[PBE] Sc2Al3GaN6 in No. 99: density = 4.559 g/cm³, mean distance to the nearest neighbour = 2.059 Å, lattice constant a = 3.045 Å, lattice constant c = 12.76 Å, mean distance from the Al site to its 6 nearest neighbours = 2.121 Å
[PBEsol] HfVO4 in No. 4, AFM, alternating (010) planes: density = 8.041 g/cm³, mean distance to the nearest neighbour = 1.969 Å
[PBEsol] MgCd5S6 in No. 156: density = 4.410 g/cm³, mean distance to the nearest neighbour = 2.504 Å, lattice constant a = 4.113 Å, lattice constant c = 20.02 Å, mean distance from the S site to its 4 nearest neighbours = 2.514 Å
[rev-vdW-DF2] FeTaSe4 in No. 187: density = 7.493 g/cm³, mean distance to the nearest neighbour = 2.510 Å, lattice constant a = 3.391 Å, lattice constant c = 12.30 Å, mean distance from the Se site to its 3 nearest neighbours = 2.510 Å
[PBEsol] CsRbI2 in P-3m1: density = 3.761 g/cm³, mean distance to the nearest neighbour = 3.708 Å, lattice constant a = 5.142 Å, lattice constant c = 9.105 Å, mean distance from the I site to its 6 nearest neighbours = 3.742 Å
[PBE] HfMo3O8 in Immm: density = 6.911 g/cm³, mean distance to the nearest neighbour = 2.028 Å, lattice constant a = 6.351 Å, lattice constant b = 6.702 Å, lattice constant c = 6.710 Å, mean distance from the Mo site to its 6 nearest neighbours = 2.041 Å
[PBEsol] PtTiSi in No. 216: density = 9.295 g/cm³, mean distance to the nearest neighbour = 2.505 Å, lattice constant a = 5.786 Å, mean distance from the Ti site to its 4 nearest neighbours = 2.505 Å
[PBE] Ag3IBr2 in No. 164: density = 6.412 g/cm³, mean distance to the nearest neighbour = 2.960 Å, lattice constant a = 4.225 Å, lattice constant c = 10.22 Å, mean distance from the I site to its 6 nearest neighbours = 3.029 Å
[PBE] Sc2RuFeO6 in No. 146: density = 5.089 g/cm³, mean distance to the nearest neighbour = 2.021 Å, lattice constant a = 5.219 Å, lattice constant c = 14.22 Å, mean distance from the Sc site to its 6 nearest neighbours = 2.131 Å
[rev-vdW-DF2] Sn4C3Ge in No. 160: density = 6.371 g/cm³, mean distance to the nearest neighbour = 2.256 Å, lattice constant a = 3.717 Å, lattice constant c = 38.14 Å, mean distance from the Sn site to its first shell of neighbours = 2.241 Å
[PBE] LaCrO2S in No. 123 (remark: not the ground state): density = 5.744 g/cm³, mean distance to the nearest neighbour = 2.230 Å, lattice constant a = 4.019 Å, lattice constant c = 4.564 Å, mean distance from the Cr site to its 4 nearest neighbours = 2.009 Å
[PBE] ordered CuBr0.5I0.5 in No. 26: density = 5.313 g/cm³, mean distance to the nearest neighbour = 2.539 Å, lattice constant a = 4.204 Å, lattice constant b = 7.216 Å, lattice constant c = 6.880 Å, mean distance from the Br site to its 4 nearest neighbours = 2.520 Å
[PBE] M'-YTaO4: density = 7.335 g/cm³, mean distance to the nearest neighbour = 1.991 Å, lattice constant a = 5.148 Å, lattice constant b = 5.539 Å, lattice constant c = 5.335 Å, β of the conventional cell = 96.46 ° [lab value: a = 5.109, c = 5.296 Å (powder, synchrotron X-ray diffraction, on the paper's own axes); YTaO4 (M' monoclinic, P2/c): density = 7.55 g/cm³ (lightly doped phosphor)]
[PBEsol] W2CoAl5 in No. 123: density = 8.169 g/cm³, mean distance to the nearest neighbour = 2.642 Å, lattice constant a = 3.736 Å, lattice constant c = 8.177 Å, mean distance from the Co site to its 12 nearest neighbours = 2.680 Å
[PBEsol] Hf2GeSiO8 in No. 35: density = 7.726 g/cm³, mean distance to the nearest neighbour = 1.873 Å, lattice constant a = 6.428 Å, lattice constant b = 6.473 Å, lattice constant c = 6.051 Å, mean distance from the Hf site to its 6 nearest neighbours = 2.067 Å
[PBEsol] In4GaAlAs6 in No. 156: density = 5.271 g/cm³, mean distance to the nearest neighbour = 2.546 Å, lattice constant a = 4.196 Å, lattice constant c = 20.78 Å, mean distance from the As site to its first shell of neighbours = 2.576 Å
[PBE] RhCu2Al in No. 123: density = 8.196 g/cm³, mean distance to the nearest neighbour = 2.561 Å, lattice constant a = 3.622 Å, lattice constant c = 3.969 Å, mean distance from the Rh site to its 12 nearest neighbours = 2.645 Å
[r2SCAN+D3(BJ)] Sn5CdO6 in No. 99: density = 6.485 g/cm³, mean distance to the nearest neighbour = 2.203 Å, lattice constant a = 3.820 Å, lattice constant c = 14.07 Å, mean distance from the Cd site to its 4 nearest neighbours = 2.202 Å
[r²SCAN] La2Sc2InGa2N7 in No. 44: density = 6.504 g/cm³, mean distance to the nearest neighbour = 2.212 Å, lattice constant a = 3.240 Å, lattice constant b = 4.923 Å, lattice constant c = 23.05 Å, mean distance from the La site to its 6 nearest neighbours = 2.490 Å
[PBE] Ba3HfSn2O9 in No. 123: density = 7.350 g/cm³, mean distance to the nearest neighbour = 2.261 Å, lattice constant a = 4.190 Å, lattice constant c = 12.51 Å, mean distance from the Sn site to its 5 nearest neighbours = 2.091 Å
[PBE] Ca2TiMoO6 in No. 225: density = 4.410 g/cm³, mean distance to the nearest neighbour = 2.122 Å, lattice constant a = 7.840 Å, mean distance from the Ca site to its 12 nearest neighbours = 2.772 Å
[rev-vdW-DF2] GeVCSn in No. 156: density = 5.894 g/cm³, mean distance to the nearest neighbour = 2.195 Å, lattice constant a = 3.139 Å, lattice constant c = 8.395 Å, mean distance from the V site to its 3 nearest neighbours = 1.918 Å
[PBEsol] Ag in No. 229: density = 10.68 g/cm³, mean distance to the nearest neighbour = 2.793 Å, lattice constant a = 3.225 Å, mean distance from the Ag site to its 8 nearest neighbours = 2.793 Å [lab value: Ag (Fm-3m): density = 10490 kg/m³, or 10.49 g/cm³ (>99% pure)]
[PBEsol] TiSiO4 in No. 46: density = 1.730 g/cm³, mean distance to the nearest neighbour = 1.681 Å, lattice constant a = 5.460 Å, lattice constant b = 9.637 Å, lattice constant c = 10.21 Å, mean distance from the Ti site to its 4 nearest neighbours = 1.797 Å